Task: estimate the rVV10 result for Si substituting for Bi (next to 3 S and 3 Te) in Bi3Sb3S4Te5 (P1) (1 in 6).
Answer: computed largest eigenvalue gap in the neighborhood of the Fermi level 0.534 eV and computed gap between the highest occupied and lowest unoccupied levels 0.000 eV

Task: estimate the HSE12 result for AlCr₃Mn₂Se₈ (R3̄m).
Answer: computed largest eigenvalue gap in the neighborhood of the Fermi level 1.457 eV, computed gap between the highest occupied and lowest unoccupied levels 1.457 eV and largest on-site spin moment 4.550 Bohr magnetons

Q: What does HSE12s give for a neutral S interstitial in Mg3Zn4S2Se5 (R3m) (42-atom cell)?
A: The computed largest eigenvalue gap in the neighborhood of the Fermi level is 2.805 eV and the computed gap between the highest occupied and lowest unoccupied levels is 2.805 eV.

Task: estimate the r²SCAN result for a neutral O vacancy in K3CoN6O12 (Fm-3) (44-atom cell).
Answer: computed largest eigenvalue gap in the neighborhood of the Fermi level 1.399 eV and computed gap between the highest occupied and lowest unoccupied levels 1.399 eV

Q: What does HISS give for bismuth trifluoride (Pnma)?
A: The computed largest eigenvalue gap in the neighborhood of the Fermi level is 6.605 eV and the computed gap between the highest occupied and lowest unoccupied levels is 6.605 eV.

Q: What does HSE06 give for an iodine-for-selenium substitution (site 1 of 6) in Cs₂P₂Se₆Zn (P1̄) (site fraction 1/24)?
A: The computed largest eigenvalue gap in the neighborhood of the Fermi level is 1.348 eV, the computed gap between the highest occupied and lowest unoccupied levels is 1.057 eV, the total magnetic moment per cell is 1 Bohr magnetons and the largest on-site spin moment is 0.260 Bohr magnetons.

Q: What does r²SCAN give for a magnesium-for-chromium substitution (site 1 of 2) in Cr₂O₆ScV (R3) (site fraction 1/8) (remark: doubtful)?
A: The computed largest eigenvalue gap in the neighborhood of the Fermi level is 0.589 eV and the computed gap between the highest occupied and lowest unoccupied levels is 0.000 eV.

Task: estimate the r2SCAN+rVV10 result for a neutral oxygen vacancy (site 5 of 6) in CuO₆WZn₂ (P1) (30-atom host supercell).
Answer: computed largest eigenvalue gap in the neighborhood of the Fermi level 0.700 eV and computed gap between the highest occupied and lowest unoccupied levels 0.000 eV

Task: estimate the HSE06 result for a fluorine-for-oxygen substitution in HgO₂Rb₂ (I4/mmm) (site fraction 1/18).
Answer: computed largest eigenvalue gap in the neighborhood of the Fermi level 2.398 eV, computed gap between the highest occupied and lowest unoccupied levels 2.398 eV, total magnetic moment per cell 1 Bohr magnetons and largest on-site spin moment 0.545 Bohr magnetons

Task: estimate the HSE06 result for a tin-for-sulfur substitution in 3R beta-CCuNS (R3m) (site fraction 1/8).
Answer: computed largest eigenvalue gap in the neighborhood of the Fermi level 1.312 eV and computed gap between the highest occupied and lowest unoccupied levels 0.000 eV
In experiments on undoped CCuNS (beta, hexagonal (rhombohedral), R3m), the band gap is 3.6 eV (powder, UV-visible absorption).

Task: estimate the r²SCAN result for Pb2TiSnO6 (R3).
Answer: computed largest eigenvalue gap in the neighborhood of the Fermi level 2.786 eV and computed gap between the highest occupied and lowest unoccupied levels 2.786 eV

Task: estimate the HSE06 result for stannite Cu₂HgSnTe₄.
Answer: computed largest eigenvalue gap in the neighborhood of the Fermi level 0.346 eV and computed gap between the highest occupied and lowest unoccupied levels 0.346 eV

Task: estimate the r2SCAN+rVV10 result for Ir substituting for Ca in CaV2O5 (P21/m) (1 in 4).
Answer: computed largest eigenvalue gap in the neighborhood of the Fermi level 0.408 eV and computed gap between the highest occupied and lowest unoccupied levels 0.408 eV

Q: What does r2SCAN+D4 give for a neutral gallium vacancy (site 1 of 6) in AlGa₆InN₈ (P3m1) (48-atom host supercell) (remark: doubtful: the moment doesn't fit the electron count, so bands are partly filled on this k-mesh)?
A: The computed largest eigenvalue gap in the neighborhood of the Fermi level is 0.282 eV and the computed gap between the highest occupied and lowest unoccupied levels is 0.000 eV.

Task: estimate the SCAN result for InAlN2 (R3m).
Answer: computed largest eigenvalue gap in the neighborhood of the Fermi level 0.874 eV and computed gap between the highest occupied and lowest unoccupied levels 0.874 eV
When Al0.5In0.5N (alloy, wurtzite, P63mc) is measured, the optical gap is 2.56 eV (film, sputtered on sapphire, degenerate n-type 10^20-10^21 cm-3, Burstein-Moss shifted).

Task: estimate the HSE06 result for CaIrO₆Sr₃ (R3̄c).
Answer: computed largest eigenvalue gap in the neighborhood of the Fermi level 2.591 eV, computed gap between the highest occupied and lowest unoccupied levels 0.998 eV and largest on-site spin moment 0.698 Bohr magnetons

Task: estimate the HSE06 result for a neutral Cl vacancy (site 2 of 3) in MoOCl3 (P21/c) (40-atom cell).
Answer: computed largest eigenvalue gap in the neighborhood of the Fermi level 1.948 eV, computed gap between the highest occupied and lowest unoccupied levels 1.948 eV, total magnetic moment per cell 7 Bohr magnetons and largest on-site spin moment 0.701 Bohr magnetons

Q: What does PBEsol give for an antimony-for-tin substitution in Cl₆SnZr (R3̄) (site fraction 1/4) (remark: doubtful: the moment doesn't fit the electron count, so bands are partly filled on this k-mesh)?
A: The computed largest eigenvalue gap in the neighborhood of the Fermi level is 1.786 eV and the computed gap between the highest occupied and lowest unoccupied levels is 0.000 eV.

Task: estimate the HISS result for Br substituting for S (site 1 of 3) in Cu2ZnSnS4 (Pmn21) (1 in 16) (remark: doubtful).
Answer: computed largest eigenvalue gap in the neighborhood of the Fermi level 0.823 eV

Q: What does HSE06 give for a zinc-for-cobalt substitution in beta-cobalt pyrophosphate (site fraction 1/6)?
A: The computed largest eigenvalue gap in the neighborhood of the Fermi level is 4.782 eV, the computed gap between the highest occupied and lowest unoccupied levels is 4.782 eV, the total magnetic moment per cell is 15 Bohr magnetons and the largest on-site spin moment is 2.725 Bohr magnetons.

Q: What does HSE06+D3(BJ) give for a neutral iodine vacancy (next to 1 Cl and 1 I) in iodine monochloride (Cm) (32-atom host supercell)?
A: The computed largest eigenvalue gap in the neighborhood of the Fermi level is 2.376 eV, the total magnetic moment per cell is 1 Bohr magnetons and the largest on-site spin moment is 0.154 Bohr magnetons.

Task: estimate the PBEsol result for a neutral copper interstitial in Cd₅SeTe₅Zn (Cm) (36-atom host supercell).
Answer: computed largest eigenvalue gap in the neighborhood of the Fermi level 0.324 eV and computed gap between the highest occupied and lowest unoccupied levels 0.000 eV

Q: What does HSE06 give for Sb substituting for Bi in BiTaO4 (Pnc2) (1 in 4)?
A: The computed largest eigenvalue gap in the neighborhood of the Fermi level is 4.017 eV and the computed gap between the highest occupied and lowest unoccupied levels is 4.017 eV.
In the lab, undoped BiTaO4 (P-1) shows a band gap of 3.06 eV (powder, UV-vis diffuse reflectance).

Q: What does GW (G0W0@r2SCAN) give for a phosphorus-for-nitrogen substitution in pyrite-type GeN₂ (Pa3̄) (site fraction 1/16)?
A: The computed largest eigenvalue gap in the neighborhood of the Fermi level is 2.849 eV and the computed gap between the highest occupied and lowest unoccupied levels is 2.849 eV.

Task: estimate the HISS result for a neutral fluorine vacancy (site 1 of 3) in BaF₈Mo₂ (Immm) (33-atom host supercell) (remark: not the ground state).
Answer: computed largest eigenvalue gap in the neighborhood of the Fermi level 2.956 eV, computed gap between the highest occupied and lowest unoccupied levels 2.956 eV, total magnetic moment per cell 19 Bohr magnetons and largest on-site spin moment 2.081 Bohr magnetons

Q: What does HSE06 give for a neutral niobium vacancy in a sheet of InNbO₃ (30-atom host supercell)?
A: The computed largest eigenvalue gap in the neighborhood of the Fermi level is 1.929 eV, the computed gap between the highest occupied and lowest unoccupied levels is 1.929 eV and the total magnetic moment per cell is 1 Bohr magnetons.

Task: estimate the vdW-DF3-opt2 result for a phosphorus-for-sulfur substitution (6-fold site) in AgBi₂FS₃ (P2₁/m) (site fraction 1/12).
Answer: computed largest eigenvalue gap in the neighborhood of the Fermi level 0.266 eV and computed gap between the highest occupied and lowest unoccupied levels 0.000 eV

Q: What does HSE06 give for a neutral arsenic vacancy (site 3 of 4) in AsIn₂P (Cm) (32-atom host supercell)?
A: The computed largest eigenvalue gap in the neighborhood of the Fermi level is 0.593 eV and the computed gap between the highest occupied and lowest unoccupied levels is 0.000 eV.

Task: estimate the HSE06 result for a tellurium-for-antimony substitution (site 2 of 5) in BeSb₂ (C2/c) (site fraction 1/32).
Answer: computed largest eigenvalue gap in the neighborhood of the Fermi level 0.398 eV and computed gap between the highest occupied and lowest unoccupied levels 0.000 eV

Task: estimate the r2SCAN+rVV10 result for a phosphorus-for-sulfur substitution (site 4 of 4) in ReS₈VW₂ (Pmm2) (site fraction 1/16).
Answer: computed largest eigenvalue gap in the neighborhood of the Fermi level 0.413 eV and computed gap between the highest occupied and lowest unoccupied levels 0.000 eV

Q: What does r2SCAN+rVV10 give for a copper-for-germanium substitution in double perovskite GeLa₂MgO₆ (site fraction 1/4)?
A: The computed largest eigenvalue gap in the neighborhood of the Fermi level is 3.254 eV and the computed gap between the highest occupied and lowest unoccupied levels is 0.000 eV.

Task: estimate the RS-DDH result for a neutral lithium vacancy (6-fold site) in I₅K₂Li₃ (C2/m) (30-atom host supercell).
Answer: computed largest eigenvalue gap in the neighborhood of the Fermi level 4.929 eV and largest on-site spin moment 0.103 Bohr magnetons